Calculated properties

1. orthorhombic In2GaP3(010) slab (space group Imm2), 12.1 Å thick: PBEsol calculated smallest direct gap 1.129 eV
2. chalcopyrite copper gallium disulfide(110) slab, 5.7 Å thick: GLLB-SC calculated smallest direct gap 2.689 eV [measured: bulk CuGaS2 (chalcopyrite, I-42d): band gap = 2.38 eV (298 K)]
3. ZrO2 (space group Pca21): PBE0@PBE calculated smallest direct gap 6.750 eV [measured: ZrO2 (monoclinic, P21/c): smallest direct gap = 5.3 eV (electron energy loss spectroscopy)]
4. wurtzite magnesium sulphide: PBEsol calculated smallest direct gap 3.314 eV
5. wurtzite zinc telluride(11-20) slab (space group P63mc), 8.7 Å thick: TPSS calculated smallest direct gap 2.190 eV [measured: ZnTe (P63mc): optical gap = 3.13 eV (nanostructure, 1.5 nm, (11-20) face, UV-Vis absorption)]
6. rutile TiO2 (space group P42/mnm), (101) surface, 9.9 Å film: HSE03 calculated smallest direct gap 3.455 eV [measured: bulk TiO2 (rutile, P42/mnm): smallest direct gap = 3.2 eV]
7. rhombohedral Sb2SSeTe (space group R3m), two-dimensional crystal, 2L: HSE06@PBE calculated smallest direct gap 0.683 eV
8. orthorhombic SnSi3(010) slab (space group Fmm2), H-terminated 14.4 Å slab: RPBE calculated smallest direct gap 0.759 eV